At the rVV10 level, Te substituting for As (site 1 of 2) in Mg2Ge2PAs3 in C2 (1 in 12) shows a calculated widest DOS gap near the Fermi level EF of 0.715 eV and a calculated electronic gap between occupied and empty levels of 0.000 eV.
According to HSE06, Cs4Al4AsTe7 in No. 1 (distant pair) has a calculated widest DOS gap near the Fermi level EF of 1.544 eV, a calculated electronic gap between occupied and empty levels of 1.411 eV, a total spin magnetic moment of the cell of 2 Bohr magnetons, a largest single-site spin moment (m_max) of 0.416 Bohr magnetons and a pair association energy (negative favors association) of 0.004 eV.
According to PBEsol, a substitutional arsenic impurity at the nitrogen site (5-fold site) in Rb2N3I in No. 127 (1/12 substitution) has a calculated widest DOS gap near the Fermi level EF of 2.476 eV and a calculated electronic gap between occupied and empty levels of 2.476 eV.
According to HSE06, a substitutional silicon impurity at the germanium site in Y2GeMoO8 in No. 82 (1/4 substitution) has a calculated widest DOS gap near the Fermi level EF of 3.719 eV and a calculated electronic gap between occupied and empty levels of 3.719 eV.
At the PBEsol level, a substitutional nitrogen impurity at the oxygen site (next to 1 Pt and 2 Sn) in SnPtO4 in No. 109 (1/16 substitution) (remark: doubtful: the cell isn't fully relaxed) shows a calculated widest DOS gap near the Fermi level EF of 0.251 eV and a calculated electronic gap between occupied and empty levels of 0.251 eV.
According to GW (G₀W₀@r²SCAN), Cr substituting for Ge in stannite Cu2CdGeSe4 in I-42m (1 in 5) has a calculated widest DOS gap near the Fermi level EF of 0.433 eV and a calculated electronic gap between occupied and empty levels of 0.433 eV. As measured, undoped Cu2CdGeSe4 (tetragonal stannite, I-42m) has a band gap of 1.2 eV (single crystal, 300 K, optical absorption).
At the HISS level, a substitutional mercury impurity at the cadmium site in MgCdZn4S6 in No. 146 (1/4 substitution) shows a calculated widest DOS gap near the Fermi level EF of 3.710 eV and a calculated electronic gap between occupied and empty levels of 3.710 eV.
According to HSE06, a neutral Ca-on-Zn antisite in Ca2ZnO3 in Immm (30-atom cell) has a calculated widest DOS gap near the Fermi level EF of 4.723 eV and a calculated electronic gap between occupied and empty levels of 4.723 eV.
According to r²SCAN+D3(BJ), a neutral zirconium-on-hafnium antisite defect (site 1 of 2) in Hf2ZrTiS8 in No. 156 (36 atoms/cell) has a calculated widest DOS gap near the Fermi level EF of 0.671 eV and a calculated electronic gap between occupied and empty levels of 0.671 eV.
According to TASK, a neutral antimony vacancy in Zr3Ni4Sb2As2 in No. 42 (33 atoms/cell) has a calculated widest DOS gap near the Fermi level EF of 0.211 eV and a calculated electronic gap between occupied and empty levels of 0.000 eV.
At the GW (G₀W₀@HSE06) level, a neutral indium-on-bismuth antisite defect in Bi2InSe4I in No. 12 (24 atoms/cell) shows a calculated widest DOS gap near the Fermi level EF of 1.817 eV and a calculated electronic gap between occupied and empty levels of 1.817 eV.
According to PBEsol, a substitutional silicon impurity at the indium site in InGaAl2Sb4 in No. 82 (1/5 substitution) has a calculated widest DOS gap near the Fermi level EF of 0.509 eV and a calculated electronic gap between occupied and empty levels of 0.000 eV.
According to DD-PBE0, a neutral Sr interstitial in Sr3PbTe4 in P4/mmm (32-atom cell) has a calculated widest DOS gap near the Fermi level EF of 1.191 eV and a calculated electronic gap between occupied and empty levels of 1.191 eV.
At the HSE06 level, a substitutional indium impurity at the gallium site (site 2 of 2) in monoclinic Ga2Se3 (1/12 substitution) shows a calculated widest DOS gap near the Fermi level EF of 2.045 eV and a calculated electronic gap between occupied and empty levels of 2.045 eV. In the lab, undoped Ga2Se3 (β, Cc) shows a band gap of 2.04 eV (77 K, indirect, electroabsorption).
At the HSE06 level, a substitutional selenium impurity at the arsenic site (next to 3 Al and 1 In) in InAl2As3 in No. 36 (doped with 5.56% selenium) shows a calculated widest DOS gap near the Fermi level EF of 1.720 eV and a calculated electronic gap between occupied and empty levels of 0.000 eV.
At the DD-RSH-CAM level, Mg2CdZn3S6 in No. 8 shows a calculated widest DOS gap near the Fermi level EF of 4.086 eV and a calculated electronic gap between occupied and empty levels of 4.086 eV.
According to HSE06, a substitutional indium impurity at the zinc site in Ca3ZnMnO6 in No. 167 (1/4 substitution) (remark: not the ground state; doubtful) has a calculated widest DOS gap near the Fermi level EF of 1.211 eV.
According to HSE06, a neutral Fe-on-V antisite in FeVO4 in I-4m2 (24-atom cell) (remark: doubtful) has a calculated widest DOS gap near the Fermi level EF of 2.090 eV. When undoped FeVO4 (phase I, P-1) is measured, the band gap is 2.1 eV.
At the DD-PBE0 level, kononovite (NaMgSO4F) shows a calculated widest DOS gap near the Fermi level EF of 10.60 eV and a calculated electronic gap between occupied and empty levels of 10.60 eV.
According to DD-PBE0, a neutral strontium vacancy (site 3 of 3) in Sr4Bi2O in No. 11 (28 atoms/cell) has a calculated widest DOS gap near the Fermi level EF of 0.688 eV and a calculated electronic gap between occupied and empty levels of 0.688 eV.
According to HSE12s, Cr substituting for Zr in reidite (ZrSiO4) in I41/a (1 in 8) (remark: doubtful) has a calculated widest DOS gap near the Fermi level EF of 1.595 eV. Experimentally, undoped ZrSiO4 (body-centred tetragonal, I41/amd) has a band gap of 6.5 eV (approximate).
According to PBE0, O substituting for P (site 1 of 2) in Al2PN in Cm (1 in 9) (remark: doubtful: the moment doesn't fit the electron count, so bands are partly filled on this k-mesh) has a calculated widest DOS gap near the Fermi level EF of 1.465 eV, a calculated electronic gap between occupied and empty levels of 0.000 eV, a total spin magnetic moment of the cell of 0.750 Bohr magnetons and a largest single-site spin moment (m_max) of 0.111 Bohr magnetons.
According to HSE06, a neutral oxygen vacancy (site 2 of 8) in MgZn7O8 in No. 160 (48 atoms/cell) has a calculated widest DOS gap near the Fermi level EF of 1.884 eV and a calculated electronic gap between occupied and empty levels of 1.884 eV.
According to DD-RSH-CAM, a neutral lithium vacancy (site 1 of 6) in Li3TaO4 in No. 13 (48 atoms/cell) (remark: doubtful) has a calculated widest DOS gap near the Fermi level EF of 4.066 eV. When undoped Li3TaO4 (alloy, Fm-3m) is measured, the band gap is 4.65 eV.
According to HISS, MgZn7Se2Te6 in No. 1 has a calculated widest DOS gap near the Fermi level EF of 2.415 eV and a calculated electronic gap between occupied and empty levels of 2.415 eV.
According to r2SCAN, a substitutional indium impurity at the zinc site in FrZnAs in No. 187 (1/12 substitution) has a calculated widest DOS gap near the Fermi level EF of 0.396 eV and a calculated electronic gap between occupied and empty levels of 0.000 eV.
According to r²SCAN+rVV10, a neutral In vacancy (site 4 of 4) in In4GaAl2N7 in Cm (28-atom cell) has a calculated widest DOS gap near the Fermi level EF of 0.337 eV and a calculated electronic gap between occupied and empty levels of 0.337 eV.
According to B3LYP, a substitutional silicon impurity at the oxygen site (next to 1 Zr) in Ruddlesden-Popper Ba2ZrO4 in No. 139 (1/20 substitution) has a calculated widest DOS gap near the Fermi level EF of 1.751 eV, a calculated electronic gap between occupied and empty levels of 0.000 eV, a total spin magnetic moment of the cell of 2 Bohr magnetons and a largest single-site spin moment (m_max) of 0.974 Bohr magnetons.
According to rev-vdW-DF2, I substituting for S (site 1 of 2) in Ge4SSe3 in Pm (1 in 4) has a calculated widest DOS gap near the Fermi level EF of 0.673 eV and a calculated electronic gap between occupied and empty levels of 0.000 eV. Experiment gives GeS0.25Se0.75 (alloy, Pnma) a band gap of 1.27 eV (nanostructure, diffuse reflectance).
According to HSEsol, HfSn3S2Se6 in No. 10 has a calculated widest DOS gap near the Fermi level EF of 0.252 eV and a calculated electronic gap between occupied and empty levels of 0.252 eV.
At the HSE06 level, a neutral cadmium vacancy (site 2 of 3) in Cd3Hg3Se2Te4 in No. 1 (24 atoms/cell) (remark: doubtful: the run may have ended in a false, metastable or unconverged electronic or spin state) shows a calculated widest DOS gap near the Fermi level EF of 0.813 eV and a calculated electronic gap between occupied and empty levels of 0.019 eV.
At the PBE0 level, a substitutional zinc impurity at the tungsten site in tetragonal WO3 in No. 130 (1/8 substitution) shows a calculated widest DOS gap near the Fermi level EF of 2.241 eV, a calculated electronic gap between occupied and empty levels of 0.780 eV, a total spin magnetic moment of the cell of 4 Bohr magnetons and a largest single-site spin moment (m_max) of 1.356 Bohr magnetons. Measurements on undoped WO3 (phase not stated) find a band gap of 2.8 eV (orthorhombic).